Simulation summary

RuCoSi4 (No. 166) (under an applied pressure of 12 GPa) was studied in GGA-PBE, where its volume equals 13 Å³/atom. Within GGA-PBEsol, TaSi2CGe2 (No. 156) (remark: doubtful: the cell's symmetry or starting geometry may have kept it from a lower structure) is found to have a volume of 15 Å³/atom. Within SevenNet-l3i5 (machine-learned potential), ordered SnZr0.5Ti0.5O3 (No. 99) is found to have a volume of 14 Å³/atom. HfNb3O8 (No. 65) (under uniaxial strain of +1.6% in the [100] direction) was studied in MACE-MPA-0 (machine-learned potential), where its volume equals 13 Å³/atom. Within GGA-PBE, ScHF2 (No. 123) is found to have a volume of 16 Å³/atom. Experimentally, Sn (I41/amd) has a volume of 27.05 Å³/atom (diffraction). hexagonal diamond tin (No. 194) was studied in MACE-MPA-0 (machine-learned potential), where its volume equals 36 Å³/atom. Within LDA, PSe (No. 164) (under uniaxial strain of +0.75% in the [11-20] direction) is found to have a volume of 19 Å³/atom. NbRhCoAg (No. 47) (biaxially strained by +2% in the (001) plane) was studied in GGA-PBEsol, where its volume equals 14 Å³/atom. AuCu5Br6 (P3m1) was studied in GGA-PBEsol, where its volume equals 23 Å³/atom. In experiments on unstrained ScAuSi (P-6m2), the volume is 17.42 Å³/atom (diffraction). ScAuSi (No. 187) (biaxially strained by -1.5% in the (0001) plane) was studied in GGA-PBEsol, where its volume equals 17 Å³/atom. Within MACE-MPA-0 (machine-learned potential), Li5TiNAs2 (No. 123) is found to have a volume of 14 Å³/atom. Within MACE-MPA-0 (machine-learned potential), ordered In0.5Ga0.5P0.5As0.5 (No. 25) is found to have a volume of 25 Å³/atom. Experiment gives unstrained Te (P3121) a volume of 34.00 Å³/atom (diffraction). Within PET-OMAD-S (machine-learned potential), trigonal Te (P3121) (+0.75% uniaxial strain along [1-100]) is found to have a volume of 32 Å³/atom. In experiments on unstrained Al2O3 (C2/m), the volume is 9.37 Å³/atom (diffraction). θ-alumina (No. 12) (under uniaxial strain of +3% in the [010] direction) was studied in rigid-ion Morse (force field), where its volume equals 9 Å³/atom. Within GGA-PBE, ordered BaZr0.5Hf0.5O3 (No. 225) is found to have a volume of 15 Å³/atom. Experimentally, unstrained MgCl2 (P-3m1) has a volume of 22.68 Å³/atom (diffraction). MgCl2 (P42/mnm) (-2% biaxial strain in the (001) plane) was studied in PBEsol+D3, where its volume equals 21 Å³/atom. In the lab, Ba3P2O8 (R-3m) shows a volume of 14.64 Å³/atom (diffraction). Within MACE-MPA-0 (machine-learned potential), Ba3P2O8 (No. 166) is found to have a volume of 15 Å³/atom. Within GGA-PBE, Hf2ZrC2N (No. 107) is found to have a volume of 12 Å³/atom. Within GGA-PBEsol, Ru2CuNi (No. 47) (biaxially strained by -1.5% in the (001) plane) is found to have a volume of 12 Å³/atom. InPb (No. 221) was studied in MACE-MPA-0 (machine-learned potential), where its volume equals 30 Å³/atom. HfNiGe (No. 216) (biaxially strained by +1% in the (001) plane) was studied in MACE-MPA-0+D3(BJ) (machine-learned potential), where its volume equals 16 Å³/atom. Within LDA, SnCdO2 (P4mm) is found to have a volume of 16 Å³/atom. Within GGA-PBEsol, Ge3C (No. 164) is found to have a volume of 17 Å³/atom. Within r²SCAN+rVV10, Be3CaO4 (No. 121) is found to have a volume of 9 Å³/atom.